Computed values

DFT-PBEsol run on MoRu2Ir2Al4 [P3m1], -1.5% uniaxial strain along [0001] finished: average volume per atom = 17 Å3/atom
PET-MAD-S 1.6 (machine-learned potential) run on ZrHf3O8 [P-4m2] finished: average volume per atom = 14 Å3/atom
DFT-PBE run on Ca3PSb [Pmm2], -2.25% (010) biaxial strain, out-of-plane dimension fixed finished: softest optical mode frequency at q = 0 (negative if unstable) = 56.27 cm-1
DFT-PBEsol run on InGa2As3 [P3m1] (remark: doubtful) finished: theoretical density = 5.400 g/cm^3
rigid-ion Morse (force field) run on tetragonal ZrO2 (remark: doubtful: this method may have relaxed the cell to another structure than the given one) finished: softest optical mode frequency at q = 0 (negative if unstable) = 436.2 cm-1
DFT (r2SCAN) run on GaAl5PAs5 [Cm], on the lattice of InAl5PAs5 finished: directional harmonic mean hole mass ⟨1/m_h*⟩⁻¹ = 0.244 m_0
DFT-PBE run on Mg3Hg2ZnSe6 [P3m1] finished: elastic stiffness coefficient c13 = 30.91 GPa, elastic stiffness coefficient c33 = 76.92 GPa, elastic stiffness coefficient c44 = 13.42 GPa
DFT-PBEsol run on WReO6, ultrathin sheet (remark: without LO-TO splitting) finished: highest phonon wavenumber at q = 0 (without LO–TO splitting) = 1051 cm-1
rigid-ion Morse (force field) run on SrTiO3 [P4mm], (001) biaxial strain, ε = -0.8% (remark: doubtful) finished: average volume per atom = 12 Å3/atom [lab value: unstrained SrTiO3 (Pm-3m): volume 11.91 Å³/atom (diffraction)]
PBE+D3(BJ) run on BaMg2Bi2 [P-3m1] finished: average volume per atom = 33 Å3/atom [lab value: volume 33.63 Å³/atom (diffraction)]
DFT-PBEsol run on SnGe [P3m1], (0001) biaxial strain, ε = -1.2% finished: unit-cell edge length a = 4.257 angstrom, unit-cell parameter c = 14.32 angstrom, theoretical density = 5.654 g/cm^3, average nearest-neighbor distance ⟨d_NN⟩ = 2.599 angstrom, shortest Sn nearest-neighbour distance = 2.622 angstrom, d_max from Sn to its first coordination shell = 2.795 angstrom
MACE-MPA-0 (machine-learned potential) run on TaNb [P4/nmm] finished: average volume per atom = 18 Å3/atom